## NbW2MoS8 [Pmm2], on the lattice of NbW2MoSe8
PBEsol results
calculated E_gap: 0.00 eV

## ZrAl2PbO6 [I-42m]
PBEsol results
directionally averaged hole effective mass (harmonic mean): 0.737 m₀

## ceria (CeO2), +4.5% strain along [111], no Poisson relaxation
PBE results
average nearest-neighbor distance: 2.377 Å
distance from oxygen to the closest atom in its first coordination shell: 2.377 Å
longest O–X distance (X = first-shell neighbor): 2.476 Å

## ordered GaTe0.25Se0.5S0.25 [P3m1], P3m1 ordering, 0% unlike pairs
PBEsol+D3(BJ) results
mean atomic volume: 23.6 Å^3/atom

## TiMg2GeO6 [R3]
r²SCAN results
electron effective mass m*: 1.58 m₀

## 51R-SiC
PET-MAD-S 1.6 (machine-learned potential) results
enthalpy of formation: -0.34 eV atom⁻¹
measured: SiC (phase not stated): formation enthalpy -65.29 kJ/mol (298.15 K)

## HfTi3CN3 [R3m], biaxially strained by -1% in the (0001) plane
PBE results
mean atomic volume: 10.2 Å^3/atom

## NbAs [I41md], biaxially strained by +1% in the (110) plane
LDA results
calculated E_gap: 0.00 eV
measured: unstrained NbAs (I41md): band gap 0 eV (a metal, no gap)